Simulation summary

GaIn₄P₂As₃ (space group Imm2, No. 44), ε_biax = +1% in the (001) plane by PBEsol -> calculated bandgap energy 0.00 eV
Hg3ZnS3Se (space group Pm) by PBEsol -> cell volume per atom 24.5 Å³/atom
Hg₄Te₃Se (space group P-43m, No. 215) by Stillinger-Weber (force field) -> S-wave velocity of the polycrystalline material 1.368 km s⁻¹, Debye temperature from elastic wave velocities 143.8 K
RbAg₃Te₂ (space group P-3m1, No. 164), ε_biax = +1.6% in the (0001) plane by r²SCAN -> calculated bandgap energy 1.98 eV
Ba₂TiCuN (space group P4/mmm, No. 123) by vdW-DF-cx -> calculated bandgap energy 0.00 eV
Cd₃ZnS₄ (space group Amm2, No. 38) by r²SCAN -> lattice parameter a 4.055 Å, b 8.146 Å, unit cell dimension c 11.55 Å, ρ 4.623 g/cm3, nearest-neighbor distance averaged over all atoms 2.440 Å
rhombohedral Ba₂BiTaO₆ by HSE06 -> calculated direct band gap 3.641 eV [observed: Ba2BiTaO6 (R-3): band gap = 3.2 eV (film, 40 nm, optical absorption)]
Au₂CuAl (space group Cmmm, No. 65) by LDA -> density of states within about 0.2 eV of the Fermi energy 0.270 states/eV per atom, average Fermi velocity 11.13 10⁵ m/s